Calculated properties

Crystal & Space group & System & Method & Remark & Result & measured \\
\hline
K₂NaNbO₄(100) surface & I4̄ & 14.3 Å film & r2SCAN & - & conduction band minimum below the vacuum level 1.9 eV & - \\
α-strontium metatantalate & - & Br_O (site 2 of 4), 1 in 24 & DD-r2SCANH & doubtful: the k-mesh, or the interpolation on it, may be too coarse & calculated maximum bandgap in the neighbourhood of the Fermi energy 3.822 eV; calculated occupied-unoccupied gap 0.679 eV & undoped SrTa2O6 (Pnma): band gap = 4.4 eV (powder, diffuse-reflection absorption spectroscopy) \\